crystal; symmetry; case; functional; remark; result; measured
Tl2MnSnTe4; I-42m; -; r2SCAN meta-GGA; -; "length of lattice vector a 8.647 Å; lattice parameter c 7.129 Å; mass per unit volume 6.809 g/cm³; average nearest-neighbor distance ⟨dNN⟩ 2.978 Å"; a = 8.45 Å
HfZrCu2Ga2; P-6m2; ordered, space group P-6m2, 25% unlike pairs; DFT (PBEsol); -; DOS near EF (about ±0.4 eV) 0.525 states/eV per atom; -
MnCoCd2; P4/mmm; -; HSE06 hybrid DFT; doubtful; V/N 17.4 Å³ per atom; -
C8H18N2Te4; C2/m; at a pressure of 2 GPa; r2SCAN+D3(BJ); -; "mass per unit volume 3.060 g/cm³; average nearest-neighbor distance ⟨dNN⟩ 1.225 Å; min. C–1NN distance 1.085 Å; longest C bond length in the first coordination shell 1.488 Å; dilatation ΔV/V -19.89 %"; -
LaMn2SiN; Cmcm; -0.75% uniaxial strain along [100]; r2SCAN meta-GGA; -; "length of lattice vector a 3.844 Å; b 11.41 Å; lattice parameter c 7.290 Å; mass per unit volume 6.040 g/cm³; average nearest-neighbor distance ⟨dNN⟩ 2.195 Å; min. N–1NN distance 1.927 Å"; -
Sc2Zr6AsP3; Amm2; -; r2SCAN meta-GGA; -; "mass per unit volume 5.908 g/cm³; average nearest-neighbor distance ⟨dNN⟩ 2.726 Å; length of lattice vector a 5.504 Å; b 5.505 Å; lattice parameter c 14.94 Å; mean first-shell distance at the Zr site 2.940 Å"; -
Zr3W3C5; Cm; ε_biax = -1% in the (001) plane; rev-vdW-DF2; -; "DOS near EF (about ±0.4 eV) 0.368 states/eV per atom; E_strain 3.616 meV/atom; mean in-plane stress (negative in compression) -4.593 GPa"; -
Ca3CuN2O; P4/mmm; +1% uniaxial strain along [001]; r2SCAN meta-GGA; -; V/N 14.9 Å³ per atom; -